DFT results

Within PBEsol, tetragonal rutile SnO2 is found to have a ρ_calc of 6.829 g/cm³, a mean nearest-neighbour (NN) spacing of 2.067 angstrom, a unit-cell edge length a of 4.773 angstrom, a length of lattice vector c of 3.217 angstrom and a ⟨dNN⟩ (Sn site, 6-fold coordination) of 2.071 angstrom. Measurements on it find a density of 6950 kg/m³, or 6.95 g/cm³ (tetragonal, 293 K) and a = 4.738, c = 3.187 Å (diffraction). Within LDA, alpha′-Ga2S3 (Cc, monoclinic) (sheared by +3.38% between the [001] and [010] axes) is found to have a direction-averaged hole mass mh (harmonic mean) of 0.769 m0. V3W2 (C2/m, monoclinic) was studied in r2SCAN, where its Debye temperature from elastic constants equals 308.1 K. Ga8Te5Se3 (Pm, monoclinic) (ordered Pm structure with 36% unlike-atom pairs) was studied in HSE06+D3, where its calculated smallest valence-to-conduction band gap at the same k-point equals 1.208 eV. Lu6PdIn2 (P-62m, hexagonal) was studied in HSE06 (remark: doubtful: it includes the strain energy of another functional's geometry), where its formation energy equals -0.52 eV/atom. TiHf2VO8 (C222, orthorhombic) ((100)-plane biaxial strain: +1%) was studied in HSE06 (remark: doubtful), where its calculated Eg equals 1.89 eV. Heusler NbCo2Al (Fm-3m) (at 4 GPa) was studied in r2SCAN, where its electronic density of states near the Fermi level (within about 0.2 eV) equals 0.211 states/eV per atom, its mean Fermi speed equals 4.624 10⁵ m/s, its spin polarisation in the vicinity of the Fermi level equals 99.97 % and its largest atomic spin magnetic moment equals 1.173 μ_B. Experimentally, NbCo2Al (Fm-3m) at ambient pressure has an ordered moment of 0.67 μB (for Co). BaLi4Sb2 (R-3m, rhombohedral) was studied in PBEsol, where its formation energy equals -0.79 eV/atom. Zr2Ni4GaSb (P-3m1) was studied in MACE-MPA-0 (machine-learned potential), where its bulk modulus B equals 156 GPa. Within PBEsol, MoRh6Sn (P4/mmm, tetragonal) is found to have a formation energy of -0.31 eV/atom. Within rVV10, Ag2GeS3 (Cm) is found to have a calculated Eg of 0.00 eV. Experiment gives Ag2GeS3 (Cmc21) a band gap of 1.98 eV (optical absorption edge). Within r2SCAN, Y2MnPt4As3 (P-4m2, tetragonal) is found to have a net magnetization of 0.45 μB per atom. LaY2Co4Ga2 (C2/m, monoclinic) (uniaxial strain ∥ [001]: +2.25%) was studied in PBEsol+DMFT, where its largest long-lived d-shell local moment in the paramagnetic state equals 0.435 μ_B, its maximum instantaneous local moment of a d shell equals 1.502 μ_B and its mass enhancement factor equals 1.558. Hf2SnGeO8 (Cmmm, orthorhombic) (keeping the Hf2TiGeO8 lattice) was studied in DD-RSH-CAM, where its calculated smallest valence-to-conduction band gap at the same k-point equals 5.273 eV. C8H6S2 (P21/c) (+0.75% uniaxial strain along [001]) was studied in PET-OMat-S+D3(BJ) (machine-learned potential), where its E_strain equals 0.017 meV/atom and its σ_uniaxial (tensile > 0) equals 0.053 GPa. Within HSE06, KClF6 (R-3m, rhombohedral) is found to have a V/N of 15.8 Å^3/atom. Within r2SCAN, FeIr3 (Pm-3m, cubic) (uniaxial strain ∥ [110]: +1.5%) is found to have an electronic density of states near the Fermi level (within about 0.4 eV) of 0.911 states/eV per atom and a largest atomic spin magnetic moment of 3.116 μ_B. Nb3MoCo2Cu2 (P4mm, tetragonal) was studied in PBEsol, where its electronic density of states near the Fermi level (within about 0.2 eV) equals 1.037 states/eV per atom. Ti4SnC2Se (P-6m2, hexagonal) was studied in SCAN, where its electronic density of states near the Fermi level (within about 0.2 eV) equals 0.427 states/eV per atom. HfTaSeTe3 (Pm) (+2% biaxial strain in the (001) plane, other dimensions held) was studied in HISS, where its electronic density of states near the Fermi level (within about 0.2 eV) equals 0.339 states/eV per atom. Within WC, Sr2Bi2O7 (C2/m) (remark: doubtful: it includes the strain energy of another functional's geometry) is found to have a formation energy of -1.59 eV/atom. Within AM05, HfNbInC (P-3m1) is found to have an electronic density of states near the Fermi level (within about 0.2 eV) of 0.290 states/eV per atom. Within rSCAN, ZrVN2 (P3m1, trigonal) ((0001)-plane biaxial strain: +1%) is found to have an electronic density of states near the Fermi level (within about 0.4 eV) of 0.589 states/eV per atom. Y3NiLiCuAl3 (P-62c) (+1.6% biaxial strain in the (0001) plane) was studied in r2SCAN, where its electronic density of states near the Fermi level (within about 0.4 eV) equals 0.737 states/eV per atom, its E_strain equals 3.191 meV/atom and its average in-plane normal stress (+ tensile, − compressive) equals 1.538 GPa.